First-principles data

Q: What does DFT-PBE give for a (11-20)-oriented trigonal Ga$_{2}$NAs surface (P3m1, No. 156) (slab thickness = 7.3 Å)?
A: The surface energy is 0.03 J/m^2.

Task: estimate the PBE0@PBE result for K2S3 (Cmc21).
Answer: computed smallest direct gap 3.083 eV

Task: estimate the DFT-r2SCAN result for the (010) surface of Sr3P4 (Fdd2) (8.6 Å film).
Answer: electron affinity (EA) 1.99 eV

Q: What does DFT (LDA) give for a (110)-oriented zinc-blende SiGe surface (F-43m, No. 216) (H-terminated 9.8 Å slab)?
A: The computed energy band gap is 1.05 eV.
Experimentally, Si0.5Ge0.5 (alloy, amorphous) has an optical gap of 1.43 eV (film, hydrogenated a-Si,Ge:H, about 50 at.% Ge, magnetron sputtered, Tauc plot).

Task: estimate the AM05 result for a neutral F vacancy defect ($\mathrm{Vac_{F}}$) (next to 2 Co) in monoclinic Na$_{2}$FeCoF$_{6}$ (C2/m, No. 12) (30 atoms per supercell).
Answer: net μ$_{spin}$ per cell 20 Bohr magnetons and maximum local spin moment 3.724 Bohr magnetons

Q: What does DFT-PBEsol give for a (101)-oriented surface of tetragonal bismuth oxyselenide (Bi$_{2}$O$_{2}$Se) (I4/mmm, No. 139) (slab thickness = 3.7 Å)?
A: The VBM depth below vacuum is 5.12 eV.
Measurements on Bi2O2Se (I4/mmm) find an ionisation energy of 5.1 eV (n-type, valence band level).

Task: estimate the rev-vdW-DF2 result for monoclinic ZrPtSe$_{3}$Te (Cm, No. 8) (remark: doubtful: it includes the strain energy of another functional's geometry).
Answer: E$_{form}$ -0.71 eV per atom

Task: estimate the DFT-PBE result for rock-salt niobium monocarbide.
Answer: mean atomic volume 11.2 Å³/atom
Measurements on NbC (Fm-3m) find a volume of 11.16 Å³/atom (diffraction).